Within optB88-vdW, PdCu2In2 in R-3m is found to have a volume of 17.2 Å³ per atom. Within HSE06, ordered Ta1.75Nb0.25Au in I4mm is found to have a volume of 17.7 Å³ per atom. Within r²SCAN, In2TiFCl4 in P4/mmm is found to have a volume of 27.3 Å³ per atom. Within r²SCAN, Y6Ir3CoNi2Zn3 in Imm2 (uniaxial [001] strain of -0.75%) is found to have a volume of 19.1 Å³ per atom. Within HSE06, ordered NaTaSe1.5S0.5 in P3m1 is found to have a volume of 19.4 Å³ per atom. Mg5HgSTe5 in Pmm2 was studied in HSE06 (remark: doubtful: two programs disagree under PBEsol), where its volume equals 31.8 Å³ per atom. LaLuAl2O6 in Imm2 was studied in r2SCAN+rVV10, where its volume equals 10.4 Å³ per atom. Cd2Zn4STe2Se3 in Cm (-3% biaxial strain in the (001) plane) was studied in HSE06, where its volume equals 25.3 Å³ per atom. Ru4PtNi in P3m1 was studied in PET-OMat-S (machine-learned potential), where its volume equals 13.7 Å³ per atom. Within r2SCAN+D3(BJ), C6H4S4 in P21/c is found to have a volume of 13.6 Å³ per atom. In the lab, it shows a volume of 13.96 Å³/atom (150 K, diffraction). Within MS2, PdTe in Fm-3m is found to have a volume of 20.8 Å³ per atom. Measurements on PdTe (P63/mmc) find a volume of 21.17 Å³/atom (diffraction). C7H6ClNO4S in P-1 was studied in PET-OMat-S+D3(BJ) (machine-learned potential), where its volume equals 10.9 Å³ per atom. In the lab, it shows a volume of 11.39 Å³/atom (298 K, diffraction). Within SevenNet-l3i5+D3(BJ) (machine-learned potential), ordered Hf0.5Ti0.5SiO4 in I-4m2 is found to have a volume of 10.3 Å³ per atom. Within MACE-MPA-0 (machine-learned potential), zircon-type HfSiO4 (biaxially strained by +0.5% in the (001) plane) is found to have a volume of 11.1 Å³ per atom. In the lab, unstrained HfSiO4 (I41/amd) shows a volume of 10.73 Å³/atom (diffraction). Within PBEsol, AgNi in P4/mmm is found to have a volume of 13.5 Å³ per atom. AgInGa5 in P4/mmm was studied in PBEsol, where its volume equals 19.6 Å³ per atom.